With DFT (PBE), we obtain for PtCu [Pm-3m] a heat of formation of -0.08 eV/atom. With DFT (PBE), we obtain for Pb2InNbO6 [Amm2] (ε_biax = -1% in the (100) plane) a conduction-band effective mass of 0.83 m₀. Calculations on Mo3ReS8 [P-6m2] (ε_biax = -1% in the (0001) plane) with PBE+D3(BJ) yield a net magnetization of 0.00 Bohr magnetons per atom. Calculations on Zr2SSe3 [P-3m1] with PBE+D3(BJ) yield a compression modulus of 41 GPa. Calculations on W4S7Te [Cm] with GFN1-xTB (tight binding) yield a harmonic mean of the directional hole effective masses of 0.666 m₀. With DFT-LDA, we obtain for Sn2SSe [Pmc21] an atomic volume of 24.4 Å^3/atom. Calculations on AuAg9InSn [P4mm] (uniaxially strained by +1% along [001]) with r2SCAN meta-GGA yield a computed band gap of 0.00 eV. Calculations on rock-salt GeSe [Fm-3m] with DFT-LDA yield a longitudinal wave speed cL in a polycrystal of 4.869 km/s, a polycrystalline transverse sound velocity of 2.998 km/s and a Debye temperature ΘD from the average sound velocity of 356.8 K. As measured, unstrained MgO (rocksalt, Fm-3m) has a highest zone-centre phonon of 396.5 cm⁻¹ (single crystal, 295 K, infrared reflectance). Calculations on h-MgO [P63/mmc] (ε_biax = -2.4% in the (11-20) plane) with DFT (PBE) (remark: doubtful; without LO-TO splitting) yield a maximum zone-center phonon frequency (no LO-TO splitting) of 577 cm^-1. With HSEsol, we obtain for cubic ScF3 a computed smallest direct gap of 9.085 eV. Calculations on RuNiAl2 [P4/mmm] (uniaxially strained by +3.6% along [001]) with DFT (PBE) (remark: doubtful: it includes the strain energy of another functional's geometry) yield an E_strain of 0.690 meV per atom. With DFT (PBE), we obtain for K2PtC2 [P-3m1] (ε_biax = +2% in the (0001) plane) an atomic volume of 25.3 Å^3/atom. With LDA (VWN), we obtain for Sn2PtS6 [P-3m1] a harmonic mean of the directional hole effective masses of 1.766 m₀. Calculations on PtPd2NiSi4 [Pm] (uniaxially strained by -1% along [100]) with DFT (PBEsol) yield an atomic volume of 13.9 Å^3/atom. Calculations on LiHgSnSb2 [P-4m2] with WC yield a computed band gap of 0.00 eV. With DFT (PBEsol), we obtain for PtNi4Zn5 [C2/m] a DOS(EF) of 0.261 states/eV per atom.